{"compound": "rhombohedral SrNiF6", "space_group": "#166", "method": "r2SCAN+U", "calculated least direct gap [eV]": 2.27}
{"compound": "tetragonal Na2HgO2", "space_group": "#139", "method": "r2SCAN with spin-orbit coupling", "spin splitting at the valence edge in r2SCAN [meV]": 0.000, "Rashba coefficient of the valence edge in r2SCAN [eV Å]": 0.00, "spin splitting at the conduction edge in r2SCAN [meV]": 0.000, "Rashba coefficient of the conduction edge in r2SCAN [eV Å]": 0.00, "valley splitting of the valence edge in r2SCAN [meV]": 0.000}
{"compound": "tetragonal KNaRu3As3", "space_group": "#99", "method": "r2SCAN+rVV10", "density [g/cm³]": 6.08, "energy above competing phases [meV/atom]": 27, "cohesive energy [eV/atom]": 4.35, "states at Fermi level [per eV per atom]": 0.37}
{"compound": "trigonal MgBr2", "space_group": "#164", "method": "r2SCAN+rVV10", "formation energy [eV/atom]": -1.7, "lab value": "formation enthalpy = -524.2 kJ/mol (powder, 298 K, solution calorimetry)"}